Calculated properties

Crystal; Symmetry; System; Theory; Remark; Result; experiment
InAlO3; I4/mcm; on the lattice of YAlO3; DFT (PBE); -; lowest zone-center optical phonon frequency (negative if imaginary) -280.7 cm-1; -
trigonal Ge2 Si1 Sn1; P3m1; -; DFT (PBE); without LO-TO splitting; highest Γ-point phonon frequency 361 cm-1; -
trigonal Mg2 S1 Te1; P3m1; (0001) in-plane biaxial strain of -2%; DFT (PBEsol); -; "elastic strain energy 4.571 meV per atom; mean in-plane stress σ∥ (positive = tensile) -1.374 GPa"; -
2H-WSe2; P63/mmc; (0001) in-plane biaxial strain of -2.25%; GFN1-xTB (tight binding); -; atomic volume 18.1 A^3/atom; unstrained WSe2 (P63/mmc): volume 20.26 Å³/atom (diffraction)
monoclinic P1 Se3 Sn1; P21/c; -; DFT (PBE); -; average first-shell bond length around the Se site 2.218 Å; -
orthorhombic S2 Si1 Ti1; Pmm2; under uniaxial strain of +1% in the [100] direction; DFT-LDA; -; atomic volume 16.2 A^3/atom; -
monoclinic Bi2 Ge2 Te5; Cm; (010) in-plane biaxial strain of +2%; optB88-vdW; -; calculated band-gap energy 0.27 eV; -
trigonal La1 Lu1 O3; P3m1; -; GW (G0W0@PBE); doubtful; calculated band-gap energy 4.69 eV; La1 Lu1 O3 (Pnma): optical gap 5.6 eV (at an unstated temperature, on a single crystal)